First-principles data

[HSE06] NbAsO5 (P4/n), Zr replacing Nb (Zr_Nb), 1 in 4: theoretical widest gap near the Fermi level = 3.123 eV, theoretical gap between filled and empty levels = 1.808 eV, net spin moment of the cell = 1 μB, largest spin moment on one atom = 0.705 μB
[HSE06] Na5PuO6 (C2/m), F replacing O (F_O) (site 1 of 2), 1 in 18 (remark: doubtful): theoretical widest gap near the Fermi level = 2.739 eV
[HSE06] Cd8Se3Te5 (P3m1): theoretical widest gap near the Fermi level = 1.097 eV, theoretical gap between filled and empty levels = 1.097 eV
[HSE06] P4N3Cl11 (R3), C replacing N (C_N), 1 in 6: theoretical widest gap near the Fermi level = 2.348 eV, theoretical gap between filled and empty levels = 1.629 eV, net spin moment of the cell = 1 μB, largest spin moment on one atom = 0.407 μB
[DD-r²SCANH] MgVO3 (Cmcm), Mo substituting for Mg, 25% Mo (remark: doubtful): theoretical widest gap near the Fermi level = 2.527 eV
[HSE06] pyrochlore Gd2Sn2O7, C replacing O (C_O) (next to 4 Gd), 1 in 28 (remark: doubtful): theoretical widest gap near the Fermi level = 1.379 eV [experiment: undoped Gd2Sn2O7 (Fd-3m): band gap 4.9 eV (experimental value quoted from Pei et al.)]
[HSE06] HfSn2GeO8 (Cm): theoretical widest gap near the Fermi level = 4.236 eV, theoretical gap between filled and empty levels = 4.236 eV
[evGW0@r²SCAN] cubic perovskite SrTiO3: theoretical widest gap near the Fermi level = 3.141 eV, theoretical gap between filled and empty levels = 3.141 eV [experiment: band gap 3.2 eV (cubic perovskite)]
[B3LYP] monazite-type CaSeO4, neutral vacant Ca site (Va_Ca), 24-atom cell (remark: doubtful: a hybrid seldom loses a moment, so this one has probably kept a false state from its start): theoretical widest gap near the Fermi level = 3.263 eV, theoretical gap between filled and empty levels = 0.000 eV, net spin moment of the cell = 0.001 μB, largest spin moment on one atom = 0.546 μB
[HSE06] TeSe2, S replacing Se (S_Se) in a sheet, 1 in 24: theoretical widest gap near the Fermi level = 0.943 eV, theoretical gap between filled and empty levels = 0.943 eV
[HSE06] RuAgF6 (R-3): theoretical widest gap near the Fermi level = 1.697 eV, theoretical gap between filled and empty levels = 1.697 eV, largest spin moment on one atom = 2.250 μB
[HSE06] H2NiC2N4 (Pnnm), Ga substituting for Ni, 1 in 4 (remark: doubtful): theoretical widest gap near the Fermi level = 1.069 eV
[B3LYP] β-B3Si, Br replacing B (Br_B) (site 4 of 4), 1 in 48: theoretical widest gap near the Fermi level = 1.436 eV, theoretical gap between filled and empty levels = 1.436 eV [experiment: undoped B3Si (Imma): band gap 2.0 eV (diffuse reflectance)]
[LDA] HgP2 (Cm), As replacing P (As_P) (site 2 of 2), 1 in 24: theoretical widest gap near the Fermi level = 0.393 eV, theoretical gap between filled and empty levels = 0.393 eV
[PBEsol] hexagonal YGaO3 (P63cm), Ti replacing Y (Ti_Y) (site 1 of 2), 1 in 6 (remark: doubtful: the moment doesn't fit the electron count, so bands are partly filled on this k-mesh): theoretical widest gap near the Fermi level = 2.996 eV, theoretical gap between filled and empty levels = 0.000 eV
[HSE06] Cs5Nb2S4Cl9 (Immm), V substituting for Nb, 1 in 4: theoretical widest gap near the Fermi level = 2.587 eV, theoretical gap between filled and empty levels = 2.587 eV
[M06-2X] elpasolite Cs2NaUCl6, Se replacing Cl (Se_Cl), 16.7% Se (remark: doubtful): theoretical widest gap near the Fermi level = 5.314 eV
[r2SCAN] chalcopyrite AgInS2 (I-42d), Te substituting for S, 1 in 16: theoretical widest gap near the Fermi level = 0.782 eV, theoretical gap between filled and empty levels = 0.782 eV [experiment: undoped AgInS2 (I-42d): band gap 1.87 eV (300 K)]
[B3LYP] Hf2S3Se (P3m1): theoretical widest gap near the Fermi level = 1.810 eV, theoretical gap between filled and empty levels = 1.810 eV
[HSE06] Ba2OTe (P4/nmm): theoretical widest gap near the Fermi level = 2.669 eV, theoretical gap between filled and empty levels = 2.669 eV [experiment: band gap 2.93 eV (single crystal, optical absorption edge)]
[r²SCANh] TlCuBiCl6 (C2): theoretical widest gap near the Fermi level = 2.409 eV, theoretical gap between filled and empty levels = 1.803 eV, largest spin moment on one atom = 0.625 μB
[LDA] 4H-ZnS, C replacing S (C_S) (site 1 of 2), 1 in 16 (remark: doubtful: the moment doesn't fit the electron count, so bands are partly filled on this k-mesh): theoretical widest gap near the Fermi level = 1.912 eV, theoretical gap between filled and empty levels = 0.000 eV [experiment: undoped ZnS (4H, P63mc): band gap 3.85 eV]
[HSE06] Ag2GeS3 (Cm): theoretical widest gap near the Fermi level = 1.706 eV, theoretical gap between filled and empty levels = 1.706 eV [experiment: Ag2GeS3 (Cmc21): band gap 2.04 eV (powder, UV-vis diffuse reflectance)]
[HSE06] Co2B2O5 (P-1): theoretical widest gap near the Fermi level = 4.458 eV, theoretical gap between filled and empty levels = 4.458 eV, largest spin moment on one atom = 2.706 μB
[HSE06] chalcopyrite-type CuPN2, Pt replacing P (Pt_P), 25% Pt (remark: doubtful: the cells may be in different spin or electronic states, so their differences needn't come from the stated change): theoretical widest gap near the Fermi level = 1.597 eV, theoretical gap between filled and empty levels = 0.000 eV
[LDA] Sc2InAlN4 (Pmm2), Sn replacing Sc (Sn_Sc) (site 2 of 4), 12.5% Sn: theoretical widest gap near the Fermi level = 1.393 eV, theoretical gap between filled and empty levels = 0.000 eV
[LDA] Ag2HgBr2I2 (P2), neutral Hg interstitial, 28-atom cell: theoretical widest gap near the Fermi level = 0.746 eV, theoretical gap between filled and empty levels = 0.645 eV
[HISS] AuAsO3 (C2/m), neutral Au-on-As antisite (Au_As), 30-atom cell: theoretical widest gap near the Fermi level = 0.595 eV, theoretical gap between filled and empty levels = 0.595 eV
[BLYP] Cs3SO4F (P-43m): theoretical widest gap near the Fermi level = 4.683 eV, theoretical gap between filled and empty levels = 4.683 eV
[HISS] Ga2BiSbO8 (Cmmm) (remark: doubtful): theoretical widest gap near the Fermi level = 2.632 eV
[HSE06] PbO (I4/m), Cu replacing Pb (Cu_Pb), 1 in 12 (remark: doubtful): theoretical widest gap near the Fermi level = 2.059 eV [experiment: undoped PbO (tetragonal alpha-PbO, P4/nmm): band gap 1.9 eV (optical measurement)]
[r2SCAN] InGa5Al2As8 (R3m), Si substituting for Al (site 1 of 2), 1 in 6: theoretical widest gap near the Fermi level = 0.602 eV, theoretical gap between filled and empty levels = 0.000 eV